* Ag1 P1 Sn1 in R3m, No. 160: PET-OMat-S+D3(BJ) (machine-learned potential) energy of formation 0.12 eV/atom
* Al2 As1 In3 Sb4 in R3m, No. 160, -1% (0001) biaxial strain: SevenNet-l3i5 (machine-learned potential) (remark: without LO-TO splitting) top optical phonon 322 cm-1
* C1 Sn9 in R3m, No. 160: SevenNet-l3i5 (machine-learned potential) elastic constant C44 9.32 GPa, Poisson's ratio (Hill average) 0.391, Vickers hardness (empirical estimate) 1.622 GPa, longitudinal speed of sound in a polycrystal 3.258 km/s, transverse speed of sound in a polycrystal 1.377 km/s, elastic Debye temperature 146.5 K
* Al1 Ca1 Ni3 Zn1 in P2/m, No. 10: hybrid DFT (HSE06) volume 15.0 Å³/atom
* L12 CrCo3 in Pm-3m: PBEsol+DMFT largest lasting moment of a d shell in the paramagnet 0.806 μB, largest instantaneous moment of a d shell 2.246 μB, mass enhancement of the quasiparticles 1.742
* Ag1 Mo6 Rh1 in Pm-3, No. 200: DFT (PBEsol) volume 15.2 Å³/atom
* Pd1 Ti5 in Cmmm, No. 65: DFT-LDA (remark: doubtful: it includes the strain energy of another functional's geometry) energy of formation -0.19 eV/atom
* Ni8AgAu in P2/m: DFT (r2SCAN) volume 12.1 Å³/atom
* scandium phosphate (ScPO4) in Cmmm, No. 65: DFT (r2SCAN) theoretical band gap 1.81 eV; vs experiment: ScPO4 (I41/amd): band gap 7.2 eV
* Cd4 S1 Te3 in C2/m, No. 12: DFT (PBEsol) energy of formation -0.31 eV/atom
* ZrPdAg in I4mm: DFT (PBEsol) volume 17.5 Å³/atom
* Ca2BiSbO6 in R-3: PBEsol+D3(BJ) energy of formation -2.24 eV/atom
* Cu1 Na5 O4 in C2/m, No. 12: r2SCAN-L (remark: doubtful) hole mass (harmonic mean over directions) 7.965 m_e
* Fe1 Ru1 Sn1 Zr1 in F-43m, No. 216, +0.8% strain applied along the [110] axis: MACE-MPA-0 (machine-learned potential) (remark: without LO-TO splitting) top optical phonon 199 cm-1
* Al1 In1 O2 in I4mm, No. 107, -1% strain applied along the [110] axis: DFT (r2SCAN) energy relative to the unstrained cell 1.332 meV/atom, uniaxial stress, positive in tension -2.859 GPa
* Fe4 Pd1 Ta1 in F-43m, No. 216: hybrid DFT (HSE06) energy of formation -0.06 eV/atom